Calculated properties

Task: estimate the LDA result for tetragonal RbMgSb [P4/nmm] (pressure: 0.5 GPa) (remark: doubtful).
Answer: average ε∞ 7.796 and long-wavelength refractive index n∞ averaged over polarisation directions 2.792

Task: estimate the r2SCAN result for triclinic MgInAlSeS3 [P1].
Answer: average ε∞ 4.678 and long-wavelength refractive index n∞ averaged over polarisation directions 2.163

Task: estimate the PBEsol result for Ba4MgTe5 [I4/mmm] (remark: doubtful).
Answer: average ε∞ 6.985 and long-wavelength refractive index n∞ averaged over polarisation directions 2.643

Task: estimate the r2SCAN result for monoclinic Be2Zn2TeS3 [Cm].
Answer: average ε∞ 5.848 and long-wavelength refractive index n∞ averaged over polarisation directions 2.418

Q: What does PBEsol give for triclinic KAgCdSeS [P-1]?
A: The average ε∞ is 5.348 and the long-wavelength refractive index n∞ averaged over polarisation directions is 2.313.

Q: What does PBEsol give for Ca2ZrPbO6 [R3]?
A: The average ε∞ is 5.062, the long-wavelength refractive index n∞ averaged over polarisation directions is 2.250 and the birefringence Δn (ne − no) is -0.036.

Task: estimate the HLE16 result for cubic LiTiRhPb [F-43m] (pressure: 10 GPa) (remark: doubtful).
Answer: average ε∞ 26.98 and long-wavelength refractive index n∞ averaged over polarisation directions 5.194

Task: estimate the PBEsol result for hexagonal GaBr2I [P63/mmc] ((11-20) biaxial strain, ε = -1.5%) (remark: doubtful).
Answer: average ε∞ 5.339 and long-wavelength refractive index n∞ averaged over polarisation directions 2.311

Q: What does r2SCAN+D4 give for Ga2Te5 [I4/m] (-2.4% uniaxial strain along [001])?
A: The average ε∞ is 12.16 and the long-wavelength refractive index n∞ averaged over polarisation directions is 3.487.

Task: estimate the PBEsol result for monoclinic KRbMg3GeP4 [P2] (remark: doubtful).
Answer: average ε∞ 6.994 and long-wavelength refractive index n∞ averaged over polarisation directions 2.645

Q: What does PBEsol+D3(BJ) give for monoclinic NaLiMgCl4 [P2/m]?
A: The average ε∞ is 2.698 and the long-wavelength refractive index n∞ averaged over polarisation directions is 1.643.

Q: What does PBEsol give for monoclinic TlCdInI2Br4 [C2]?
A: The average ε∞ is 4.685 and the long-wavelength refractive index n∞ averaged over polarisation directions is 2.164.

Q: What does PBEsol+U give for trigonal BaVBiO6 [P312] (remark: doubtful)?
A: The average ε∞ is 5.463 and the long-wavelength refractive index n∞ averaged over polarisation directions is 2.337.

Task: estimate the PBEsol result for monoclinic InGa2Al2N5 [Cm].
Answer: average ε∞ 5.781 and long-wavelength refractive index n∞ averaged over polarisation directions 2.404

Q: What does PBEsol+D3(BJ)-ATM give for monoclinic cuprous aluminum tetrachloride (CuAlCl4) [C2]?
A: The average ε∞ is 3.367 and the long-wavelength refractive index n∞ averaged over polarisation directions is 1.835.

Task: estimate the PBEsol result for Sr3In2O5Se [P4/mmm] (remark: doubtful).
Answer: average ε∞ 5.100 and long-wavelength refractive index n∞ averaged over polarisation directions 2.258

Q: What does PBEsol give for Mg2Zn4Se3S2Te [P1]?
A: The average ε∞ is 6.292 and the long-wavelength refractive index n∞ averaged over polarisation directions is 2.508.

Q: What does PBEsol give for orthorhombic Y2ScInN4 [Cmmm] ((001) biaxial strain, ε = +2.4%) (remark: doubtful)?
A: The average ε∞ is 10.42 and the long-wavelength refractive index n∞ averaged over polarisation directions is 3.228.

Task: estimate the r2SCAN+D3(BJ) result for monoclinic carbon dioxide (CO2) [Cc].
Answer: average ε∞ 3.067 and long-wavelength refractive index n∞ averaged over polarisation directions 1.751
When CO2 (cubic) is measured, the refractive index is 1.4 (at 589 nm, solid CO2).

Q: What does PBEsol give for tetragonal HgTl2Cl2 [I4/mmm]?
A: The average ε∞ is 4.637 and the long-wavelength refractive index n∞ averaged over polarisation directions is 2.153.

Task: estimate the r2SCAN result for rhombohedral potassium hexafluorotantalate (KTaF6) [R-3m].
Answer: average ε∞ 2.089, long-wavelength refractive index n∞ averaged over polarisation directions 1.445 and birefringence Δn (ne − no) 0.016

Q: What does r2SCAN+D3(BJ)-ATM give for 15R-silicon carbide?
A: The average ε∞ is 6.612, the long-wavelength refractive index n∞ averaged over polarisation directions is 2.571 and the birefringence Δn (ne − no) is 0.043.
In the lab, it shows an electronic permittivity of 6.52 (15R, in the basal plane, 300 K) and a refractive index of 2.65 (15R, in the basal plane). In the lab, SiC (15-layer polytype, R3m) shows a size of the birefringence of 0.0474 (doped, at 584 nm, interference fringes in a prism).

Task: estimate the r2SCAN result for NaNbO2 [R3m].
Answer: average ε∞ 7.663 and long-wavelength refractive index n∞ averaged over polarisation directions 2.768

Q: What does PBEsol give for orthorhombic Mg2Zn2S3Te [Amm2] (-1.2% [010] uniaxial strain) (remark: doubtful)?
A: The average ε∞ is 5.730 and the long-wavelength refractive index n∞ averaged over polarisation directions is 2.394.